{"compound": "GaZnMg", "space_group": "I4mm", "method": "HSE06", "remark": "doubtful: it includes the strain energy of another functional's geometry", "formation energy [eV per atom]": 0.0}
{"compound": "GeSiO4", "space_group": "I4_1md", "system": "+1.5% (001) biaxial strain", "method": "r2SCAN", "static dielectric constant": 15}
{"compound": "Ge3S4Te2", "space_group": "P3m1", "system": "+1% (0001) biaxial strain", "method": "r2SCAN+D3(BJ)", "density of states within about 0.2 eV of the Fermi level [states/eV per atom]": 0.503, "energy relative to the unstrained cell [meV/atom]": 2.289}
{"compound": "Zn2Cd5Se7", "space_group": "R3m", "system": "+1.5% (0001) biaxial strain", "method": "SevenNet-0 (machine-learned potential)", "volume [Å³ per atom]": 29}
{"compound": "Ni3PtNb2", "space_group": "Pmm2", "method": "WC", "density of states within about 0.2 eV of the Fermi level [states/eV per atom]": 0.712}
{"compound": "SnGeS3", "space_group": "P2_1/c", "method": "r2SCAN+rVV10", "lattice constant a [Å]": 7.287, "lattice constant b [Å]": 10.12, "lattice constant c [Å]": 6.854, "density [g/cm³]": 3.916, "mean distance to the nearest neighbour [Å]": 2.296, "β of the conventional cell [°]": 105.1, "measured": "b = 10.22, c = 6.873 Å (on the paper's own axes), density = 3.879 g/cm³ (monoclinic, calculated from X-ray cell)"}
{"compound": "GaZn2Rh", "space_group": "P2_1/m", "system": "+1% (001) biaxial strain", "method": "HLE17", "density of states within about 0.2 eV of the Fermi level [states/eV per atom]": 0.360}
{"compound": "Ag5S2Cl", "space_group": "C2/m", "method": "HSE06", "calculated smallest direct gap [eV]": 3.003, "hole mass (harmonic mean over directions) [m_e]": 0.845}
{"compound": "YHCl2", "space_group": "P6_3/mmc", "system": "uniaxial [1-100] strain of +1%, laterally clamped", "method": "r2SCAN+D3(BJ)", "electron effective mass [electron masses]": 1.71}
{"compound": "Ca4MgTe5", "space_group": "R-3m", "system": "at 3 GPa", "method": "HSE06", "calculated band gap [eV]": 2.1}
{"compound": "TlZr5", "space_group": "P-62m", "method": "AM05", "remark": "doubtful: it includes the strain energy of another functional's geometry", "energy relative to the Cmmm structure [meV/atom]": 48.65}
{"compound": "MnRh2Ni6", "space_group": "C2/m", "method": "HSE06", "density of states within about 0.2 eV of the Fermi level [states/eV per atom]": 0.375, "spin polarisation near the Fermi level [%]": -35.57, "largest spin moment on one atom [μB]": 3.900}
{"compound": "half-Heusler SnPtTi", "method": "HSE03", "volume [Å³ per atom]": 20, "measured": "volume = 19.48 Å³/atom (diffraction)"}
{"compound": "B6NP5", "space_group": "Pmm2", "system": "-3% (001) biaxial strain", "method": "HSE06", "calculated smallest direct gap [eV]": 1.822, "median energy of the optical transitions [eV]": 7.704, "energy relative to the unstrained cell [meV/atom]": 28.04, "mean in-plane stress, positive in tension [GPa]": -14.73}
{"compound": "Al2GaPAs2", "space_group": "Imm2", "system": "-1% (100) biaxial strain", "method": "PBE0@PBE", "calculated smallest direct gap [eV]": 3.080}
{"compound": "Sn4AuNi2", "space_group": "R-3m", "method": "optPBE-vdW", "calculated band gap [eV]": 0.0}
{"compound": "FeLi2O4", "space_group": "Cmcm", "method": "PBEsol", "remark": "not the ground state", "volume [Å³ per atom]": 10}
{"compound": "InMn2Ge", "space_group": "P4/mmm", "method": "PBEsol+SOC", "magnetic moment [μB per atom]": 0.9}
{"compound": "SnGe3Si6", "space_group": "I-4m2", "method": "PET-OMAD-S (machine-learned potential)", "formation energy [eV per atom]": 0.1}
{"compound": "ZnPd2Mg", "space_group": "Pm-3m", "method": "PBEsol", "remark": "doubtful: the k-mesh, or the interpolation on it, may be too coarse", "density of states within about 0.4 eV of the Fermi level [states/eV per atom]": 0.341}
{"compound": "WNb3CN2", "space_group": "Imm2", "method": "PBEsol", "formation energy [eV per atom]": -0.8}
{"compound": "NiO", "space_group": "R-3m", "system": "+0.75% uniaxial strain along [1-100]", "method": "PBEsol+U", "hole mass (harmonic mean over directions) [m_e]": 0.923, "largest spin moment on one atom [μB]": 1.718, "energy relative to the unstrained cell [meV/atom]": 0.337, "uniaxial stress, positive in tension [GPa]": 1.966, "measured": "unstrained NiO (rhombohedral, R-3m): ordered moment = 2 μB (for Ni, neutron diffraction); unstrained NiO (rocksalt, Fm-3m): hole mass = 6 m_e"}
{"compound": "FeTa6P2", "space_group": "P-62m", "method": "MACE-MPA-0 (machine-learned potential)", "lowest optical phonon at the zone centre (negative if imaginary) [cm⁻¹]": 51.26}
{"compound": "InNi2U2", "space_group": "P4/mbm", "system": "+2.4% (001) biaxial strain", "method": "TASK", "density of states within about 0.2 eV of the Fermi level [states/eV per atom]": 1.481, "spin polarisation near the Fermi level [%]": 71.24, "largest spin moment on one atom [μB]": 2.236}
{"compound": "Ag6AsPS8", "space_group": "Pm", "method": "MS0", "hole mass (harmonic mean over directions) [m_e]": 0.975}
{"compound": "wurtzite ZnS", "space_group": "P6_3mc", "system": "+3% (11-20) biaxial strain", "method": "CHGNet 0.3.0 (machine-learned potential)", "energy relative to the unstrained cell [meV/atom]": 12.30, "mean in-plane stress, positive in tension [GPa]": 3.017}
{"compound": "GaPt2Fe", "space_group": "I4/mmm", "system": "uniaxial [001] strain of -2%", "method": "PBEsol", "orbital moment of the most magnetic element [μB]": 0.011, "energy relative to the unstrained cell [meV/atom]": 3.227, "uniaxial stress, positive in tension [GPa]": -3.457}
{"compound": "tetragonal InTe", "system": "uniaxial [001] strain of +0.8%", "method": "HISS", "calculated smallest direct gap [eV]": 0.499, "median energy of the optical transitions [eV]": 3.493, "measured": "unstrained InTe (I4/mcm): band gap = 0.22 eV (polycrystal, optical absorption)"}
{"compound": "TaAl2NaO6", "space_group": "R-3", "method": "LDA", "remark": "doubtful: it includes the strain energy of another functional's geometry", "formation energy [eV per atom]": -3.1}
{"compound": "SrCrF4", "space_group": "I4/mcm", "system": "spins ferromagnetic", "method": "LDA+U", "calculated band gap [eV]": 3.5}
{"compound": "GaAlNAs", "space_group": "Pmm2", "system": "ordered, space group Pmm2, 67% unlike pairs", "method": "MS0", "volume [Å³ per atom]": 16}
{"compound": "CsIBr6", "space_group": "C2/m", "method": "PBEsol", "longitudinal speed of sound in a polycrystal [km/s]": 1.938, "transverse speed of sound in a polycrystal [km/s]": 1.081, "elastic Debye temperature [K]": 105.9}